rSCAN predicts that a nanosheet of molybdenum selenide (MoSe2) has an ionization potential of 5.55 eV.
LDA predicts that a nanosheet of HfSSe (remark: doubtful) has an ionization potential of 6.73 eV.
HSE06@PBE predicts that a (110) slab of 3C-GaP (5.8 Å thick film) has an ionization potential of 5.86 eV. Experimentally, the (110) surface of GaP (F-43m) has an ionisation energy of 6.01 eV ((110) face).
PBE+D3(BJ) predicts that the (110) surface of zinc-blende GaAs in F-43m (16.0 Å film) has an ionization potential of 4.87 eV. As measured, it has an ionisation energy of 5.47 eV (single crystal, (110) face, cleaved surface, photoelectric yield spectra).
HSE06@PBE gives the (101) surface of NaMgAs in P4/nmm (11.2 Å film) an ionization potential of 5.21 eV.
PBEsol gives a (11-20) slab of InGaNAs in P3m1, trigonal (7.5 Å thick film) an ionization potential of 5.10 eV.
r2SCAN gives a (100) slab of ordered Hf0.5Ti0.5O2 in C2/m, monoclinic (12.1 Å thick film) an ionization potential of 7.55 eV.
r2SCAN+rVV10 gives a nanosheet of cadmium chloride (CdCl2) in R-3m, rhombohedral (thickness 1 layer) an ionization potential of 8.35 eV.
PBEsol gives a (100) slab of hafnium tin oxide (HfSnO4) in Cmmm, orthorhombic (13.5 Å thick film) an ionization potential of 7.52 eV.
PBEsol predicts that a (100) slab of sodium magnesium fluoride (NaMgF3) in Pnma, orthorhombic (5.5 Å thick film) has an ionization potential of 7.80 eV.
HSE06@PBE predicts that a (001) slab of orthorhombic MgSiO3 perovskite (9.5 Å thick film) has an ionization potential of 8.05 eV.
LDA predicts that the (11-20) surface of CdHgSTe in P3m1 (4.4 Å film) has an ionization potential of 5.71 eV.
r2SCAN predicts that a (010) slab of In2AlP2Sb in Imm2, orthorhombic (6.4 Å thick film) has an ionization potential of 4.77 eV.
PBEsol gives a (001) slab of InTaS2Se2 in P21/c, monoclinic (9.5 Å thick film) an ionization potential of 4.75 eV.
HSE06 predicts that a (101) slab of thallium indium selenide (TlInSe2) in I4/mcm, tetragonal (5.1 Å thick film) has an ionization potential of 5.67 eV.
rev-vdW-DF2 predicts that a nanosheet of dibasic lead sulfate (Pb3SO6) in P21/m, monoclinic (thickness 1 layer) has an ionization potential of 6.19 eV.
PBEsol gives a (111) slab of TeS3 in Im-3m, cubic (9.6 Å thick film) an ionization potential of 5.40 eV.
r2SCAN gives a (001) slab of cesium selenide (Cs2Se) in Pnma, orthorhombic (21.4 Å thick film) an ionization potential of 2.89 eV.
HSE06@PBE gives a (010) slab of Ga2AlPAs2 in Imm2, orthorhombic (6.0 Å thick film) an ionization potential of 5.80 eV.
optB88-vdW gives a nanosheet of orthorhombic SnSe in Pnma, orthorhombic (4 monolayers) an ionization potential of 4.72 eV. In the lab, SnSe (orthorhombic (GeS-type, Pnma)) shows an ionisation energy of 4.92 eV ((100) face, XPS secondary cut-off).
HSE06 gives a nanosheet of As2Te3 in C2/m, monoclinic (thickness 1 layer) an ionization potential of 5.05 eV.
r2SCAN predicts that a (11-20) slab of Al2GaP2As in P3m1, trigonal (3.9 Å thick film) has an ionization potential of 6.05 eV.
PBE0@PBE gives a sheet of InGaSe2 (remark: doubtful) an ionization potential of 6.78 eV.
HSE06@PBE predicts that a (10-10) slab of wurtzite AlN in P63mc, hexagonal (16.3 Å thick film) has an ionization potential of 6.56 eV. As measured, AlN (P63mc) has an ionisation energy of 9.5 eV (air-exposed epitaxial film, unchanged after sputter and anneal, synchrotron ARUPS).